Crystal & Space group & System & expt. & Method & Remark & Volume [Å³ per atom] \\
\hline
CdZnGeO4 & No. 74 & - & - & MACE-MPA-0 (machine-learned potential) & - & 12.1 \\
NbAg & No. 221 & - & - & r2SCAN & - & 17.8 \\
Ga3As2Sb & No. 8 & - & - & PET-OMat-S (machine-learned potential) & - & 25.9 \\
Sb2Se2Te & No. 166 & - & Sb2Se2Te (R3m): volume 28.79 Å³/atom (diffraction) & rev-vdW-DF2 & - & 28.8 \\
C54 titanium disilicide & - & under an applied pressure of 5 GPa & TiSi2 (Fddd) at ambient pressure: volume 14.14 Å³/atom (diffraction) & r2SCAN & - & 13.5 \\
BaB3C5 & No. 38 & - & - & SevenNet-l3i5 (machine-learned potential) & - & 14.0 \\
VWO4 & No. 119 & - & - & MS2 & - & 10.3 \\
CoNiSi4 & No. 123 & under an applied pressure of 6 GPa & - & PBEsol & - & 12.3 \\
Cu6AlSn & No. 25 & +1.5% axial strain in the [001] direction & - & SevenNet-0 (machine-learned potential) & - & 13.5 \\
Fe2Co4InSi & No. 166 & ε_biax = +3% in the (0001) plane & - & PBE & - & 12.7 \\
Pb2Si4CGe5 & No. 156 & - & - & PBEsol & - & 20.7 \\
ordered Cd0.5Hg0.5S0.5Te0.5 & No. 156 & - & - & r2SCAN+rVV10 & - & 30.1 \\
KFe2As2 & No. 139 & - & - & PBE & doubtful & 19.9 \\
ordered Cd0.5Zn0.5Te & No. 160 & - & - & PET-MAD-S 1.6 (machine-learned potential) & - & 31.8 \\
luzonite-type In0.25Ga0.75As & - & ε_biax = -1.2% in the (001) plane & - & PBEsol & - & 23.7 \\
ordered WS0.75Se1.25 & No. 156 & - & - & GFN1-xTB (tight binding) & - & 18.1 \\
Tl3AsS3 & No. 160 & under an applied pressure of 0.5 GPa & Tl3AsS3 (R3m) at ambient pressure: volume 26.41 Å³/atom (diffraction) & PET-OMAD-S (machine-learned potential) & - & 25.1 \\
Ta2NbMoSe8 & No. 44 & ε_biax = +2.4% in the (010) plane & - & PBE+D3(BJ) & - & 21.7 \\
spinel CdY2Se4 & - & - & - & r2SCAN & - & 28.9 \\
high quartz (silicon(IV) oxide) & - & - & volume 13.23 Å³/atom (diffraction) & BKS (force field) & - & 13.8 \\
MoCo2B4 & Immm & -3% uniaxial strain along [001] & unstrained MoCo2B4 (Immm): volume 8.34 Å³/atom (diffraction) & PET-OMat-S (machine-learned potential) & - & 8.1 \\
LiNbNCl & P-6m2 & - & - & PBEsol & - & 13.1 \\
B3AlP2As2 & R3m & - & - & GFN1-xTB (tight binding) & - & 14.5 \\
TaSi3C2Ge2 & No. 35 & under an applied pressure of 5 GPa & - & SevenNet-l3i5 (machine-learned potential) & - & 15.2 \\
Zr2MnCoSe2 & No. 160 & ε_biax = -1% in the (0001) plane & - & PBE & - & 16.7 \\
CuInGaO4 & Imma & - & - & MACE-MPA-0 (machine-learned potential) & - & 12.0 \\
AlBAs2 & P-4m2 & - & - & MACE-MPA-0 (machine-learned potential) & - & 18.6 \\
FePtNi & No. 156 & ε_biax = +2% in the (0001) plane & - & LDA & - & 12.5 \\
Ba2SrTi3O9 & No. 38 & ε_biax = -0.5% in the (001) plane & - & rigid-ion Morse (force field) & doubtful & 12.5 \\
L12 ScIn3 & - & ε_biax = -2% in the (001) plane & unstrained ScIn3 (Pm-3m): volume 22.18 Å³/atom (diffraction) & PET-MAD-S 1.6 (machine-learned potential) & - & 22.1 \\
PtTe & No. 194 & - & volume 19.93 Å³/atom (diffraction) & PET-OMat-S (machine-learned potential) & - & 22.2 \\
CdPdO2 & P4/mmm & - & - & LDA & - & 11.8 \\